Calculated properties

With DFT-HSE06, we obtain for Ru4PtNi (P3m1) a theoretical energy band gap of 0.00 eV.
Calculations on B₂Br₃I₃ (Pm) (pressurized to 8 GPa) with HSE06+D3 yield a theoretical energy band gap of 2.86 eV.
With DFT-HSE06, we obtain for LuPdAl (Pnma) (ε = +3% along [001], all other strain components zero) a theoretical energy band gap of 0.00 eV.
Calculations on PbSn₄O₉ (C2) with GW (G₀W₀@HSE06) yield a theoretical energy band gap of 4.60 eV.
With HSE03, we obtain for Ba₂Ag₄InPb₃ (P4̄m2) a theoretical energy band gap of 0.00 eV.
With DSH, we obtain for Li₂SOH₂ (P1) (ordered P1 structure with 58% unlike-atom pairs) a theoretical energy band gap of 6.33 eV.
Calculations on YCoZn₄ (F4̄3m) (pressurized to 2.5 GPa) with DFT-HSE06 yield a theoretical energy band gap of 0.00 eV.
With mBEEF, we obtain for SnGe3Se4 (Pmmm) a theoretical energy band gap of 0.00 eV.
With TASK, we obtain for V₂MoO₈ (Cmm2) a theoretical energy band gap of 1.44 eV.
Calculations on Mg3HgZn2S6 (Cm) with GW (G₀W₀@r²SCAN) yield a theoretical energy band gap of 3.26 eV.
Calculations on NiIr₂Se₄ (C2/m) (ε = -2.4% along [001], all other strain components zero) with DFT-PBEsol yield a theoretical energy band gap of 0.00 eV.
Calculations on Hg2ZnSeTe2 (P3m1) (at 4 GPa) with DFT-HSE06 yield a theoretical energy band gap of 0.25 eV.
Calculations on A15 Ti₃Ir (+1% uniaxial strain parallel to [001]) with DFT-HSE06 yield a theoretical energy band gap of 0.00 eV. When unstrained Ti3Ir (Pm-3n) is measured, the band gap is 0 eV (a metal, no gap).
With HSE06+D3, we obtain for C16H11N3 (P-1) (at 2 GPa) a theoretical energy band gap of 2.37 eV.
Calculations on wolframite-type nickel molybdate (-0.8% uniaxial strain parallel to [010]) with PBEsol+U+SOC yield a theoretical energy band gap of 2.18 eV. In the lab, unstrained NiMoO4 (P2/c) shows a band gap of 1.7 eV (polycrystal, 295 K, optical reflectance edge).
With DFT-HSE06, we obtain for Mn₂RhAuSb₂ (P4̄m2) a theoretical energy band gap of 0.00 eV.
With HSE06+D3, we obtain for neon (Ne) (Im3̄m) a theoretical energy band gap of 14.69 eV. Experimentally, Ne (fcc, Fm-3m) has a band gap of 21.7 eV.
With DFT-HSE06, we obtain for KRbLa₂O₄ (P6̄m2) a theoretical energy band gap of 5.12 eV.
Calculations on Ni₃RhPt₄ (I4/mmm) with DFT-r2SCAN yield a theoretical energy band gap of 0.00 eV.
With DFT-PBEsol, we obtain for PtCdIn (P4/nmm) a theoretical energy band gap of 0.00 eV.
With PBEsol+DMFT, we obtain for Ba₄Mo₂SO₇ (C2/m) a theoretical energy band gap of 0.00 eV.
With DFT-HSE06, we obtain for La2Sc2HfZrPt4 (C222) (+6.75% shear strain between [100] and [001]) a theoretical energy band gap of 0.00 eV.
Calculations on InSbSe₂ (R3m) with DFT-HSE06 yield a theoretical energy band gap of 0.46 eV.
With WC, we obtain for Pd₃Cu₃Ga₂ (Pmmm) a theoretical energy band gap of 0.00 eV.
Calculations on MgBeSe₂ (P3m1) with PBE0@PBE yield a theoretical energy band gap of 4.32 eV.
Calculations on CaAu3Ni2 (P6/mmm) with PBEsol+DMFT yield a theoretical energy band gap of 0.00 eV.
Calculations on Pb₃Si₁₃ (R3m) (-1.5% uniaxial strain parallel to [0001]) with MS0 yield a theoretical energy band gap of 0.00 eV.
With SOGGA, we obtain for PdSn (Pnma) (-1.6% uniaxial strain along [010]) a theoretical energy band gap of 0.00 eV. As measured, unstrained PdSn (B31, Pnma) has a band gap of 0 eV (a metal, no gap).
Calculations on CuAgB₂Se₄ (I4̄) (biaxial ε_∥ = +1.5%, (001) plane) with ωB97X yield a theoretical energy band gap of 6.97 eV.
With DFT-HSE06, we obtain for Pb₂Cd₄SSe₅ (P3m1) a theoretical energy band gap of 1.47 eV.
With DFT-HSE06, we obtain for beryllium peroxide (BeO₂) (Pa3̄) a theoretical energy band gap of 6.77 eV.
With HSE06+D3(BJ), we obtain for C₆H₁₂AgN₂O₈ (P1̄) (+2.4% biaxial (001) strain at constant perpendicular cell length) a theoretical energy band gap of 0.00 eV.